Calculations on orthorhombic titanium molybdenum nitride (Ti$_3$MoN$_2$) (Imm2) with PET-MAD-S 1.6 (machine-learned potential) (remark: without LO-TO splitting) yield a highest zone-center phonon frequency of 670 cm⁻¹.
With PBE+D3(BJ), we obtain for neutral Li at an interstitial site (Li$_{\mathrm{i}}$) in cubic ordered Al$_{0.25}$In$_{0.75}$P (P$\bar{4}$3m) (vs. pure elements, 32 atoms/cell) (remark: doubtful: it includes the strain energy of another functional's geometry) a formation energy of 0.09 eV.
With GGA-PBEsol, we obtain for neutral interstitial vanadium in triclinic lutetium silver vanadium oxide (LuAgV$_4$O$_{12}$) (P$\bar{1}$) (36-atom supercell) a net spin moment of the cell of 5 μB.
With PET-OMat-S+D3(BJ) (machine-learned potential), we obtain for trigonal Al$_3$Ga$_5$Te$_2$Se$_3$S$_3$ (P3m1) a volume of 24.5 Å³ per atom.
Calculations on a 2D sheet of orthorhombic GeS (Pnma) (3-layer slab) with LDA yield an electron affinity of 3.84 eV. When GeS (Pnma) is measured, the electron affinity is 4.11 eV (photoemission ionisation energy minus band gap).
Calculations on the (010) face of orthorhombic titanium silicide (TiSi) (Cmmm) (6.2 Å slab) with GGA-PBEsol yield a mean distance to the nearest neighbour of 2.617 Å, a distance between the film's outermost nuclei of 4.116 Å and a shortest distance between two atoms of 2.616 Å.
With LDA, we obtain for Sb incorporated on the W sublattice (Sb$_{\mathrm{W}}$) in a sheet of tungsten telluride (WTe$_2$) (1 out of 12) a substitution energy of 3.13 eV.
Calculations on monoclinic Bi$_2$In$_2$As$_3$Br$_3$ (Cm) with PET-OMAD-S+D3(BJ) (machine-learned potential) yield a bulk modulus of 36 GPa.
Calculations on S incorporated on the I sublattice (S$_{\mathrm{I}}$) (site 2 of 3) in a sheet of ordered MgI$_{0.75}$Br$_{1.25}$ (11.1% S-doped) with LDA yield an electron affinity of 6.21 eV.
With r2SCAN0, we obtain for CdMg3SeTe3 (Pmm2) a calculated widest gap near the Fermi level of 3.661 eV and a calculated gap between filled and empty levels of 3.661 eV.
With GGA-PBEsol, we obtain for the (110) surface of AlN (Fm-3m) (8.6 Å film) a surface energy of 3.35 J/m².
With MACE-MPA-0 (machine-learned potential), we obtain for the (110) face of monoclinic iron nickel sulfide (FeNiS$_4$) (P2/m) (5.4 Å slab) a surface energy of 0.31 J/m².